crystal & symmetry & system & theory & remark & result & lab value \\
\hline
AuTlSe$_2$ & I$\bar{4}$m2 & +1% (001) biaxial strain & LAK & - & D(E) averaged from about 0.2 eV below to about 0.2 eV above E$_F$ 0.736 states/eV per atom; average Fermi velocity 3.814 10⁵ m/s & - \\
ZnCd$_3$S$_4$ & Pm & P1 ordered phase, 42% dissimilar pairs & MACE-MPA-0 (machine-learned potential) & - & ΔH$_f$ -0.68 eV per atom & - \\
Co$_3$Pd$_5$Ni$_2$ & P3m1 & +3% uniaxial deformation along [11$\bar{2}$0] & EAM (force field) & - & strain energy 4.890 meV atom⁻¹; uniaxial normal stress (compression negative) 3.675 GPa & - \\
trogtalite (CoSe$_2$) & - & -1% uniaxial deformation along [111] & PBEsol & - & calculated E$_{gap}$ 0.00 eV & unstrained CoSe2 (Pa-3): band gap = 0 eV (a metal, no gap) \\
NbN & P6$_3$mc & - & PBE & - & D(E) averaged from about 0.2 eV below to about 0.2 eV above E$_F$ 0.299 states/eV per atom; average Fermi velocity 3.185 10⁵ m/s; VRH shear modulus G 49.56 GPa; Young's modulus (Voigt–Reuss–Hill average) 138.5 GPa; ΔE relative to the WC-type structure 381.9 meV atom⁻¹; ν$_{VRH}$ 0.398 & NbN (hexagonal epsilon-NbN, P63/mmc): Poisson's ratio = 0.272 (ceramic, 300 K, ultrasonic interferometry); NbN (phase not stated): shear modulus = 156 GPa (isotropic average); NbN (ε, hexagonal, P63/mmc): Young's modulus = 480 GPa \\
GeSnSbCl & Amm2 & - & PBEsol & doubtful & unit cell dimension c 12.73 Å & - \\
Ir4GeSi3 & Pm & - & PBE & - & ΔH$_f$ -0.57 eV per atom & - \\
In6GaNAs6 & R3m & - & PBEsol & - & D(E) averaged from about 0.4 eV below to about 0.4 eV above E$_F$ 0.109 states/eV per atom & - \\
K$_2$LiCrF$_6$ & Fm$\bar{3}$m & - & PBE+U & - & magnetization M 0.30 μ_B/atom & - \\
Cs5Sr2Bi3 & I4/mmm & - & r2SCAN+rVV10 & doubtful: it includes the strain energy of another functional's geometry & ΔH$_f$ -0.70 eV per atom & - \\
Bi$_4$As & I4/mmm & - & PBE & - & ΔH$_f$ 0.18 eV per atom & - \\
CaZnO2 & P3m1 & -3% biaxial strain in the (11-20) plane & rigid-ion Morse (force field) & - & mean atomic volume 14.8 A^3/atom & - \\
WMoN$_2$ & P3m1 & -1% (10$\bar{1}$0) biaxial strain & PBEsol & - & mean atomic volume 9.8 A^3/atom & - \\
CdZn$_5$SeTe$_5$ & P3m1 & +1.6% (11$\bar{2}$0) biaxial strain & PBEsol & - & calculated E$_{gap}$ 0.27 eV & - \\
NbW$_3$S$_8$ & P$\bar{6}$m2 & - & LDA & - & D(E) averaged from about 0.4 eV below to about 0.4 eV above E$_F$ 0.191 states/eV per atom & - \\
berlinite AlPO$_4$ & P3$_1$21 & - & HSE03 & - & calculated direct band gap 7.265 eV & - \\
zinc-blende InSb & F-43m & - & PET-OMat-S (machine-learned potential) & - & bulk modulus 38 GPa & bulk modulus = 46.9 GPa \\
theta-Al$_2$O$_3$ & - & - & BLYP+D3(BJ) & - & calculated E$_{gap}$ 5.09 eV & band gap = 7.4 eV (θ) \\
Hf3CrN4 & Pm-3m & - & MACE-MPA-0 (machine-learned potential) & - & lowest q = 0 optical phonon frequency ν$_{opt}$ (minus sign if imaginary) 102.4 cm⁻¹ & - \\
LaNbS$_4$ & Cm & 2 GPa & PBE+D3(BJ) & - & maximum first-shell bond length around niobium 2.484 Å; relative change in volume ΔV/V$_0$ -7.183 % & - \\
PbCdS$_2$ & Cm & uniaxial [001] strain of -2.25%, laterally clamped & HSE06@PBE & - & calculated direct band gap 1.955 eV & - \\
SiGe$_3$O$_8$ & C2 & +2% uniaxial deformation along [010] & r2SCAN & - & effective mass of electrons 0.50 m_0 & - \\
Fe$_2$NiNO & I4mm & -0.8% (100) biaxial strain & PBE & - & calculated E$_{gap}$ 0.00 eV & - \\
PbHgI$_4$ & R$\bar{3}$m & - & r2SCAN+rVV10 & - & harmonic mean of the directional hole effective masses 0.892 m_0 & - \\